Computed values

GaIn5Sb6 (space group P1), Sn substitutional on In (site 2 of 3), 1 in every 15 substituted by DFT (PBEsol) => lattice parameter a 6.469 Å, unit-cell edge length b 7.888 Å, unit-cell parameter c 9.174 Å, doped-site bond distance d_avg, averaged over the 4 nearest neighbours 2.858 Å, relative change in volume per atom 0.717 %
Fe4LuB (space group P6/mmm), O substitutional on B, 1 in every 6 substituted by DFT (PBEsol) (remark: doubtful) => ΔE_sub -0.24 eV
PdMg5 (space group P4/mmm) by SevenNet-0 (machine-learned potential) => ΔHf -0.24 eV/atom
Ir3Fe (space group P4/mmm) by DFT (LDA) => DOS near EF (about ±0.4 eV) 1.100 states/eV per atom, maximum site-projected spin moment 2.197 μB
Sn2Au2CuAg (space group Immm), (001) surface, 13.5-Å-thick slab by DFT (PBEsol) => work function 4.56 eV
Pb2SSe (space group I41/amd) by TASK => calculated minimum direct band gap 1.448 eV; vs measured: PbS0.5Se0.5 (alloy, Fm-3m): band gap = 0.33 eV (300 K)
orthorhombic CoSe2 (space group Pnnm), (010) surface, 8.6 Å film by hybrid DFT (HSE06) => DOS near EF (about ±0.2 eV) 0.474 states/eV per atom
ZnAl3Au2Sc3 (space group Cm) by MACE-MPA-0 (machine-learned potential) => ΔHf -0.62 eV/atom